compound & space group & system & theory & remark & highest phonon wavenumber at q = 0 (without LO–TO splitting) [cm-1] & measured \\
\hline
ordered MoSe0.25Te1.75 & P3m1 & - & rVV10 & without LO-TO splitting & 293 & - \\
PbSi3Ge4 & Cm & - & PET-MAD-S 1.6 (machine-learned potential) & without LO-TO splitting & 393 & - \\
Al4TeSe2S & P3m1 & - & PBE+D3(BJ) & without LO-TO splitting & 461 & - \\
RbCuTaN2 & P-4m2 & - & MACE-MPA-0 (machine-learned potential) & without LO-TO splitting & 388 & - \\
SbAlPAs & P3m1 & - & PET-OMAD-S (machine-learned potential) & without LO-TO splitting & 468 & - \\
RhCo3Ni4Al8 & P4/mmm & - & PET-OMat-S (machine-learned potential) & without LO-TO splitting & 373 & - \\
Hf2GeSiO8 & I-4 & - & SevenNet-0 (machine-learned potential) & without LO-TO splitting & 804 & - \\
ordered W0.5Mo0.5 & Cmmm & -2.4% biaxial strain parallel to (001) & EAM (force field) & without LO-TO splitting & 268 & - \\
CuTa & Cmcm & - & EAM (force field) & doubtful: it relaxed to a cell whose proportions differ from the given one's by over 8%; without LO-TO splitting & 262 & - \\
Re & P6_3/mmc & +1% [0001] uniaxial strain & PET-MAD-S 1.6 (machine-learned potential) & without LO-TO splitting & 151 & - \\
LiInB2C2 & Imm2 & - & PET-OMAD-S (machine-learned potential) & without LO-TO splitting & 1154 & - \\
WN2 & P6_3/mmc & - & DFT-PBEsol & without LO-TO splitting & 1138 & - \\
ordered Ge0.125Si0.875 & P-43m & -2.4% biaxial strain parallel to (001) & PET-MAD-S 1.6 (machine-learned potential) & without LO-TO splitting & 518 & - \\
NaAlS2 & I4_1/amd & - & DFT (LDA) & without LO-TO splitting & 475 & - \\
delta-HfN & - & -1.5% biaxial strain parallel to (001) & PET-OMat-S (machine-learned potential) & without LO-TO splitting & 515 & - \\
hcp Sc & - & +2.25% biaxial strain parallel to (10-10) & DFT-r2SCAN & without LO-TO splitting & 217 & unstrained Sc (P63/mmc): highest zone-centre phonon 230.5 cm⁻¹ (inelastic neutron scattering) \\